crystal	space group	system	method	c-axis lattice thermal conductivity at room temperature from the Boltzmann transport equation with r2SCAN [W/m-K]	lab value
CuGaTe2	P-4m2	temperature: 300	r²SCAN	11.96	CuGaTe2 (I-42d): thermal conductivity = 6.7 W/(m K) (300 K, less the electrons' part, lattice part)